First-principles data

At the r2SCAN level, orthorhombic Nb5As3 [Pnma] shows a V/N of 17 Å³ per atom. As measured, Nb5As3 (Pnma) has a volume of 16.90 Å³/atom (diffraction).
At the r2SCAN level, PtAg15 [P-6m2] shows a V/N of 17 Å³ per atom.
According to r2SCAN+rVV10, trigonal Cs2GdScSe4 [P-3m1] has a V/N of 31 Å³ per atom.
At the r2SCAN+rVV10 level, C11H6O3 [C2/c] shows a V/N of 10 Å³ per atom.